Calculated properties

Formula, Symmetry, System, Functional, Remark, Result, experiment
InAl2Sb3, P3m1, -, DFT (r2SCAN), -, Debye temperature from elastic constants 258.9 K, -
Y5GaN6, P-6m2, -, DFT (r2SCAN), -, m_h* (harmonic average over directions) 0.352 m0, -
AuCuSn2, R-3, -, PW91, -, E_form -0.01 eV per atom, -
Cu2CdSnO4, P-3m1, -, DFT (PBEsol), -, E_form -0.82 eV per atom, -
ordered CdSe0.5Te0.5, P-4m2, under biaxial strain of -2.4% in the (001) plane, GW (G0W0@PBE), -, calculated lowest direct bandgap 1.021 eV, -
HfSSe, P21/m, +0.8% axial strain in the [001] direction, GW (G0W0@PBE), -, calculated lowest direct bandgap 1.480 eV, -
cubic strontium titanium trioxide, -, under biaxial strain of +2.4% in the (001) plane, DFT (PBE), -, crystal density 4.813 g cm⁻³; mean nearest-neighbour distance 2.145 Å; smallest first-neighbour distance of titanium 1.943 Å; largest Ti–ligand distance in the first coordination shell 2.018 Å; ε_⊥ (normal to the (001) plane) -1.381 %, unstrained SrTiO3 (Pm-3m): density = 5.13 g/cm³ (specific gravity)
Ga3AlP3As, Cm, -, PET-OMat-S+D3(BJ) (machine-learned potential), -, atomic volume 20.8 Å3/atom, -
Ti2NbN3, Pmmm, -, DFT (PBEsol), -, atomic volume 9.7 Å3/atom, -
Ge2SiN4, Cc, +1.12% shear strain between [010] and [001], DFT (r2SCAN), doubtful, m_h* (harmonic average over directions) 1.300 m0, -
K3TaNb2O9, Cm, +2% biaxial strain in the (001) plane, DFT (PBEsol), -, atomic volume 13.1 Å3/atom, -
Sr2BiTaO6, I4/m, -, DFT (PBE), -, calculated band gap 2.59 eV, -
In2GaAlSb4, P-4m2, under biaxial strain of +2.4% in the (001) plane, DFT (PBEsol), -, atomic volume 32.4 Å3/atom, -
HfZr2TiO8, C222, +3.6% biaxial strain in the (001) plane, PW91, -, atomic volume 14.2 Å3/atom, -
AuInSn, Cm, under biaxial strain of +2% in the (001) plane, MACE-MPA-0 (machine-learned potential), -, "energy difference ΔE with respect to the unstrained lattice 4.534 meV atom⁻¹; average in-plane normal stress (+ tensile, − compressive) 1.383 GPa", -
TiWN2, P4/mmm, -, DFT (PBE), -, mean density of states in a window of roughly ±0.2 eV centred on E_F 0.505 states/eV per atom; mean carrier speed at the Fermi energy 6.464 10⁵ m/s, -
Co2ZrSi2, I4/mmm, "+2% biaxial strain parallel to (001), zero out-of-plane strain", DFT (r2SCAN), -, mean density of states in a window of roughly ±0.2 eV centred on E_F 0.503 states/eV per atom, -
CoCu3, R-3m, -, vdW-DF2, -, mean density of states in a window of roughly ±0.2 eV centred on E_F 0.633 states/eV per atom; mean carrier speed at the Fermi energy 4.610 10⁵ m/s; spin polarization around the Fermi energy -50.98 %; maximum spin magnetic moment on a single atom 1.702 μ_B, -
PtSeTe, P3m1, -, r2SCAN+rVV10, -, atomic volume 22.7 Å3/atom, -
SiO2 (silicon(IV) oxide), P6522, -, DFT (r2SCAN), -, atomic volume 18.0 Å3/atom, SiO2 (P3121): volume = 12.56 Å³/atom (diffraction)
Cd4Hg2STe5, P3m1, -, Stillinger-Weber (force field), without LO-TO splitting, highest-frequency Γ mode without LO–TO splitting 308 cm-1, -
Li2NbAsO6, R3, -, PBE0@PBE, -, calculated lowest direct bandgap 5.414 eV, -
ScTaPd6, P4/mmm, -, DFT (LDA), doubtful, mean density of states in a window of roughly ±0.2 eV centred on E_F 0.222 states/eV per atom, -
GaAlO3, Cm, pressure: 20 GPa, PBE0@PBE, -, calculated lowest direct bandgap 6.383 eV, "GaAlO3 (alloy, R-3c): band gap = 6.45 eV (film, XPS energy-loss onset)"
Ru5Rh, C2/m, under biaxial strain of +2.4% in the (001) plane, DFT (r2SCAN), -, largest Rh–ligand distance in the first coordination shell 2.790 Å; ε_⊥ (normal to the (001) plane) -1.087 %, -
W2Mo2S5Se3, P3m1, under biaxial strain of -1.5% in the (0001) plane, PBE+D3(BJ), -, "energy difference ΔE with respect to the unstrained lattice 7.359 meV atom⁻¹; average in-plane normal stress (+ tensile, − compressive) -4.254 GPa", -
HfZrVN3, I4mm, -, DFT (PBEsol), -, basal-plane ρλ 6.213 10⁻¹⁶ Ω m²; ρλ along the c-axis 34.43 10⁻¹⁶ Ω m², -
RuTa2NbO8, Cmmm, -, DFT (PBEsol), -, E_form -2.36 eV per atom, -
Ta3Nb3CN5, Cm, "+1.6% biaxial strain parallel to (001), zero out-of-plane strain", MACE-MPA-0 (machine-learned potential), -, "energy difference ΔE with respect to the unstrained lattice 12.87 meV atom⁻¹; average in-plane normal stress (+ tensile, − compressive) 11.39 GPa", -
Sr3Hf2PbO9, P-3m1, -, SevenNet-0 (machine-learned potential), -, min. optical phonon freq. at Γ (imag. as negative) -141.8 cm-1, -
AlB3N4, Amm2, pressure: 1.5 GPa, GFN1-xTB (tight binding), doubtful: it relaxed to a cell whose proportions differ from the given one's by over 8%, atomic volume 10.8 Å3/atom, -
ilmenite-type ZnSiO3, R-3, -1.5% uniaxial strain along [1-100], DFT (PBE), -, atomic volume 9.3 Å3/atom, unstrained ZnSiO3 (C2/c): volume = 11.05 Å³/atom (diffraction)